Simulation summary

PBEsol predicts that Al4PtCoCu2 [Cmmm] has a length of lattice vector a of 5.890 Å, a lattice parameter b of 11.78 Å, a unit cell dimension c of 2.964 Å, a ρ_calc of 7.896 g cm⁻³, a mean distance to the closest neighbouring atom of 2.521 Å and a shortest Pt–neighbor distance in the first coordination shell of 2.605 Å.

PBE gives rock salt hafnium mononitride (under 20 GPa) a length of lattice vector a of 4.445 Å, a ρ_calc of 14.55 g cm⁻³, a mean distance to the closest neighbouring atom of 2.223 Å, a shortest Hf–neighbor distance in the first coordination shell of 2.223 Å, a longest Hf bond length in the first coordination shell of 2.223 Å and a volumetric strain of -6.332 %. In the lab, HfN (cubic, Fm-3m) at ambient pressure shows a density of 13.9 g/cm³. In the lab, HfN (fcc, Fm-3m) at ambient pressure shows a = 4.518 Å.

PBE predicts that ordered Na0.75Rb0.25F [Cmmm] has a length of lattice vector a of 7.122 Å, a lattice parameter b of 10.03 Å, a unit cell dimension c of 3.520 Å, a ρ_calc of 3.042 g cm⁻³ and a mean distance to the closest neighbouring atom of 2.429 Å.

r2SCAN predicts that ordered Ta0.6Nb0.4N [Amm2] ((001) plane strained biaxially by +0.5%) has a length of lattice vector a of 2.895 Å, a lattice parameter b of 2.957 Å, a unit cell dimension c of 25.43 Å, a ρ_calc of 12.18 g cm⁻³, a mean distance to the closest neighbouring atom of 2.223 Å and a shortest Nb–neighbor distance in the first coordination shell of 2.243 Å.

PBE gives Ge2SiN4 [R3m] ((0001) plane strained biaxially by +1.5%) a length of lattice vector a of 5.843 Å, a unit cell dimension c of 14.03 Å, a ρ_calc of 5.508 g cm⁻³, a mean distance to the closest neighbouring atom of 1.898 Å, a shortest Si–neighbor distance in the first coordination shell of 1.799 Å and a longest Si bond length in the first coordination shell of 1.973 Å.

PBE predicts that ordered InAs0.625Sb0.375 [Pm] has a length of lattice vector a of 9.016 Å, a lattice parameter b of 4.498 Å, a unit cell dimension c of 12.69 Å, a ρ_calc of 5.350 g cm⁻³, a mean distance to the closest neighbouring atom of 2.715 Å and a ∠(a, c) of the conventional cell of 90.04 deg.

PBE+D3(BJ) predicts that ScTaSb2Cl2 [P2/m] (at 8 GPa) has a length of lattice vector a of 6.165 Å, a lattice parameter b of 3.047 Å, a unit cell dimension c of 6.432 Å, a ρ_calc of 7.443 g cm⁻³, a mean distance to the closest neighbouring atom of 2.588 Å and a shortest Cl–neighbor distance in the first coordination shell of 2.480 Å.

r2SCAN gives 8H-zinc(II) sulfide [P6_3mc] (under uniaxial strain of +2% in the [0001] direction) a length of lattice vector a of 3.791 Å, a unit cell dimension c of 25.40 Å, a ρ_calc of 4.095 g cm⁻³, a mean distance to the closest neighbouring atom of 2.337 Å, a shortest Zn–neighbor distance in the first coordination shell of 2.337 Å and a longest Zn bond length in the first coordination shell of 2.357 Å. In experiments on unstrained ZnS (8H, P63mc), a = 3.82, c = 24.96 Å. In experiments on unstrained ZnS (α, P63mc), the density is 3.98 g/cm³ (300 K).

PBEsol predicts that SiC3 [P-4m2] ((001) plane strained biaxially by +3%) has a length of lattice vector a of 2.866 Å, a unit cell dimension c of 4.044 Å, a ρ_calc of 3.205 g cm⁻³, a mean distance to the closest neighbouring atom of 1.716 Å, a shortest C–neighbor distance in the first coordination shell of 1.673 Å and a longest C bond length in the first coordination shell of 1.843 Å.

r2SCAN+D3(BJ) predicts that Al2In2N3Sb [P3m1] (under 0.5 GPa) has a length of lattice vector a of 3.207 Å, a unit cell dimension c of 14.60 Å, a ρ_calc of 5.713 g cm⁻³, a mean distance to the closest neighbouring atom of 2.071 Å, a shortest Al–neighbor distance in the first coordination shell of 1.871 Å and a longest Al bond length in the first coordination shell of 1.931 Å.

PBEsol gives rutile (titania) a length of lattice vector a of 4.591 Å, a unit cell dimension c of 2.939 Å, a ρ_calc of 4.281 g cm⁻³, a mean distance to the closest neighbouring atom of 1.942 Å, a shortest Ti–neighbor distance in the first coordination shell of 1.942 Å and a longest Ti bond length in the first coordination shell of 1.977 Å. In experiments on it, a = 4.593, c = 2.961 Å (rutile) and the density is 4.25 g/cm³ (rutile).

PBEsol predicts that gallium(III) nitride (GaN) has a length of lattice vector a of 3.181 Å, a unit cell dimension c of 5.184 Å, a ρ_calc of 6.120 g cm⁻³ and a mean distance to the closest neighbouring atom of 1.945 Å. In the lab, GaN (P63mc) shows a = 3.19, c = 5.18 Å (hexagonal) and a density of 6.15 g/cm³ (wurtzite, 300 K).

PBE predicts that CdPbTe2 [P3m1] has a length of lattice vector a of 4.673 Å, a unit cell dimension c of 8.793 Å, a ρ_calc of 5.739 g cm⁻³ and a mean distance to the closest neighbouring atom of 2.929 Å.

PBEsol gives Nb3ZrC4 [R-3m] ((0001) plane strained biaxially by +1%) a length of lattice vector a of 3.211 Å, a unit cell dimension c of 30.99 Å, a ρ_calc of 7.527 g cm⁻³, a mean distance to the closest neighbouring atom of 2.250 Å, a shortest Nb–neighbor distance in the first coordination shell of 2.241 Å and a longest Nb bond length in the first coordination shell of 2.245 Å.

r2SCAN predicts that PdCa4O6 [R-3c] has a length of lattice vector a of 9.299 Å, a unit cell dimension c of 11.22 Å, a ρ_calc of 4.300 g cm⁻³, a mean distance to the closest neighbouring atom of 2.162 Å, a shortest Pd–neighbor distance in the first coordination shell of 2.023 Å and a longest Pd bond length in the first coordination shell of 2.023 Å.

PBEsol gives Na2NiO2 [Immm] (+1% uniaxial strain along [100]) a length of lattice vector a of 2.859 Å, a lattice parameter b of 4.561 Å, a unit cell dimension c of 9.368 Å, a ρ_calc of 3.715 g cm⁻³, a mean distance to the closest neighbouring atom of 2.053 Å and a shortest Ni–neighbor distance in the first coordination shell of 1.880 Å.

PBEsol predicts that Cu3Sr2O4Br2 [I4/mmm] (under uniaxial strain of -1% in the [001] direction) has a length of lattice vector a of 5.454 Å, a unit cell dimension c of 13.23 Å, a ρ_calc of 4.977 g cm⁻³, a mean distance to the closest neighbouring atom of 2.271 Å, a shortest Sr–neighbor distance in the first coordination shell of 2.599 Å and a longest Sr bond length in the first coordination shell of 2.599 Å. Measurements on unstrained Cu3Sr2O4Br2 (I4/mmm) find a = 5.489, c = 13.306 Å (diffraction).

r2SCAN predicts that VNbTiN3 [Imm2] has a length of lattice vector a of 2.995 Å, a lattice parameter b of 4.261 Å, a unit cell dimension c of 9.110 Å, a ρ_calc of 6.676 g cm⁻³, a mean distance to the closest neighbouring atom of 2.090 Å and a shortest Ti–neighbor distance in the first coordination shell of 2.046 Å.

PBE+D3(BJ) predicts that magnesium metagermanate (MgGeO3) [P4mm] has a length of lattice vector a of 3.493 Å, a unit cell dimension c of 4.672 Å, a ρ_calc of 4.222 g cm⁻³ and a mean distance to the closest neighbouring atom of 1.866 Å. As measured, MgGeO3 (ilmenite, R-3) has a density of 4.97 g/cm³.

PBE gives AlIn2GaO6 [R3] (-3% biaxial strain in the (0001) plane) a length of lattice vector a of 5.129 Å, a unit cell dimension c of 14.29 Å, a ρ_calc of 6.464 g cm⁻³, a mean distance to the closest neighbouring atom of 1.969 Å, a shortest In–neighbor distance in the first coordination shell of 2.071 Å and a longest In bond length in the first coordination shell of 2.273 Å.

PBE predicts that SnCs2Br3I3 [Fmm2] ((100) plane strained biaxially by -2.4%) has a length of lattice vector a of 11.90 Å, a lattice parameter b of 11.43 Å, a unit cell dimension c of 11.49 Å, a ρ_calc of 4.270 g cm⁻³, a mean distance to the closest neighbouring atom of 3.048 Å and a shortest Br–neighbor distance in the first coordination shell of 2.659 Å.

r2SCAN gives RuTiSr2O6 [P4/mmm] a length of lattice vector a of 3.922 Å, a unit cell dimension c of 7.865 Å, a ρ_calc of 5.766 g cm⁻³, a mean distance to the closest neighbouring atom of 2.114 Å, a shortest Ru–neighbor distance in the first coordination shell of 1.961 Å and a longest Ru bond length in the first coordination shell of 1.993 Å.

PBEsol gives Co2Mo [Fd-3m] a length of lattice vector a of 6.534 Å, a ρ_calc of 10.18 g cm⁻³ and a mean distance to the closest neighbouring atom of 2.443 Å.

PBE gives Ga2Sc5N7 [R-3m] a length of lattice vector a of 3.166 Å, a unit cell dimension c of 53.35 Å, a ρ_calc of 4.973 g cm⁻³ and a mean distance to the closest neighbouring atom of 2.217 Å.

PBEsol predicts that NbCr3Ta2C6 [Pmmm] (under uniaxial strain of -0.75% in the [010] direction) has a length of lattice vector a of 3.061 Å, a lattice parameter b of 4.257 Å, a unit cell dimension c of 9.181 Å, a ρ_calc of 9.478 g cm⁻³, a mean distance to the closest neighbouring atom of 2.128 Å and a shortest Nb–neighbor distance in the first coordination shell of 2.128 Å.

PBEsol gives Mn3MoGe4 [R3] a length of lattice vector a of 6.744 Å, a unit cell dimension c of 8.285 Å, a ρ_calc of 8.416 g cm⁻³ and a mean distance to the closest neighbouring atom of 2.421 Å.

PBEsol predicts that Ca2TiPtO6 [C2/m] (-1% biaxial strain in the (010) plane) has a length of lattice vector a of 9.787 Å, a lattice parameter b of 3.068 Å, a unit cell dimension c of 7.275 Å, a ρ_calc of 6.372 g cm⁻³, a mean distance to the closest neighbouring atom of 2.038 Å and a shortest Ti–neighbor distance in the first coordination shell of 1.908 Å.

r2SCAN predicts that LaHfNO2 [Pmma] has a length of lattice vector a of 5.924 Å, a lattice parameter b of 3.973 Å, a unit cell dimension c of 5.948 Å, a ρ_calc of 8.621 g cm⁻³, a mean distance to the closest neighbouring atom of 2.149 Å and a shortest O–neighbor distance in the first coordination shell of 2.034 Å.

PBE predicts that Co6MoNb [P-6m2] has a length of lattice vector a of 5.132 Å, a unit cell dimension c of 4.113 Å, a ρ_calc of 9.602 g cm⁻³, a mean distance to the closest neighbouring atom of 2.490 Å, a shortest Nb–neighbor distance in the first coordination shell of 2.566 Å and a longest Nb bond length in the first coordination shell of 2.580 Å.

PBEsol predicts that Rb2SeCl3I3 [R3m] (at 2 GPa) has a length of lattice vector a of 7.428 Å, a unit cell dimension c of 17.49 Å, a ρ_calc of 4.393 g cm⁻³, a mean distance to the closest neighbouring atom of 2.795 Å, a shortest Cl–neighbor distance in the first coordination shell of 2.457 Å and a longest Cl bond length in the first coordination shell of 2.457 Å.

PBE gives AlGa5P6 [P3m1] ((0001) plane strained biaxially by +0.5%) a length of lattice vector a of 3.902 Å, a unit cell dimension c of 19.15 Å, a ρ_calc of 3.692 g cm⁻³, a mean distance to the closest neighbouring atom of 2.390 Å, a shortest Ga–neighbor distance in the first coordination shell of 2.390 Å and a longest Ga bond length in the first coordination shell of 2.396 Å.

PBE gives Ni4Pd4PtFe3 [Pmm2] a length of lattice vector a of 3.735 Å, a lattice parameter b of 3.790 Å, a unit cell dimension c of 11.17 Å, a ρ_calc of 10.74 g cm⁻³, a mean distance to the closest neighbouring atom of 2.585 Å and a shortest Pd–neighbor distance in the first coordination shell of 2.632 Å.